DFT results

Crystal, Space group, System, measured, Theory, Remark, Result
orthorhombic O4SiSn, #65, lattice parameters set to TiSiO4 values, -, PET-OMat-S (machine-learned potential), -, wavenumber of the lowest-lying optical phonon at the Brillouin zone centre (negative if imaginary) 69.61 cm^-1
Se3Sn2Te, -, "nanosheet, lattice parameters set to Pt2Se3Te values", -, PBE+D3(BJ), -, DOS near EF (about ±0.2 eV) 0.229 states/eV per atom
alpha-quartz GeO2, P3121, -, "band gap 6.6 eV (hexagonal, quartz type)", HSEsol, -, calculated band gap 5.24 eV
rock-salt PbTe, Fm-3m, -, "smallest direct gap 0.32 eV (rocksalt, 300 K)", rev-vdW-DF2, -, "calculated direct gap Eg,dir 0.797 eV"
trigonal CCdSSi, #156, "uniaxial strain ∥ [0001]: -1.5%, transverse dimensions constant", -, r²SCAN, -, electron effective mass 0.32 mₑ
molybdenum trioxide (MoO3), -, nanosheet, -, HSE, -, electron affinity χ 6.67 eV
hexagonal cesium platinide (Cs2Pt), #194, -, -, GGA-PBE, -, volume per atom 40.7 Å³ per atom
tetragonal O8ScSi2Ta, #82, -, -, RPBE, -, calculated band gap 3.48 eV
monoclinic Nb2O10TaV, #6, pressure: 6 GPa, -, DFT-LDA, -, electron effective mass 1.11 mₑ
cubic BaHf2O6Sr, #225, -, -, GGA-PBE, -, ρ 7.782 g/cm^3; mean NN distance 2.256 angstrom; a 8.333 angstrom; mean bond length between the Hf site and its 6 nearest neighbours 2.083 angstrom
15R-zinc sulfide, -, -, -, GGA-PBEsol, -, total energy with respect to the P63mc structure (form 1) 0.31 meV/atom
paraelectric lithium niobate, #167, -, volume 10.29 Å³/atom (diffraction), GGA-PBE, -, volume per atom 11.1 Å³ per atom
monoclinic GeSbSn2, #8, -, -, MS2, -, DOS near EF (about ±0.2 eV) 0.442 states/eV per atom; avg. Fermi velocity vF 9.561 10⁵ m/s
wurtzite AlAs, P63mc, +2.4% biaxial strain in the (10-10) plane, unstrained AlAs (phase not stated): smallest direct gap 3.13 eV (4 K), HSE06@PBE, -, "calculated direct gap Eg,dir 2.253 eV"
monoclinic MgO3Zn2, #9, "ε_[001] = -3%, uniaxial", -, GGA-PBEsol, -, volume per atom 11.7 Å³ per atom
monoclinic C6CrHf2Ta3, #8, -, -, GGA-PBE, -, mean bond length between the Cr site and its 6 nearest neighbours 2.226 angstrom
orthorhombic NiSi2Zr, #31, "biaxial ε∥ = -1.5%, (100) plane", -, GGA-PBE, -, volume per atom 14.3 Å³ per atom
hexagonal S2SnZn, #187, -, -, r2SCAN+rVV10, -, volume per atom 27.2 Å³ per atom
rhombohedral CFe4PbTi2, #166, -, -, GGA-PBEsol, -, ρ 8.960 g/cm^3; mean NN distance 2.143 angstrom; a 4.138 angstrom; unit-cell edge length c 20.18 angstrom; mean bond length between the Pb site and its 14 nearest neighbours 2.882 angstrom
orthorhombic Br3CsCu2, #63, -, "optical gap 3.89 eV (powder, photoluminescence excitation peak at room temperature)", PBE+D3, -, calculated band gap 1.48 eV
orthorhombic Al4O9V2, #55, -, -, PBE+U, -, formation energy per atom -2.95 eV atom⁻¹
tetragonal Hf2O8SiSn, #119, "ε_[110] = -1.2%, uniaxial", -, r²SCAN, -, calculated band gap 4.21 eV
CuNbO3, R-3c, "+2% biaxial strain in the (0001) plane, other dimensions held", "unstrained CuNbO3 (monoclinic, C2/m): band gap 2.0 eV", GGA-PBE, -, calculated band gap 0.29 eV
SnCdSeTe, P4/mmm, on the lattice of SnGeSeTe, -, PET-OMAD-S (machine-learned potential), without LO-TO splitting, highest optical phonon frequency at Γ 135 cm^-1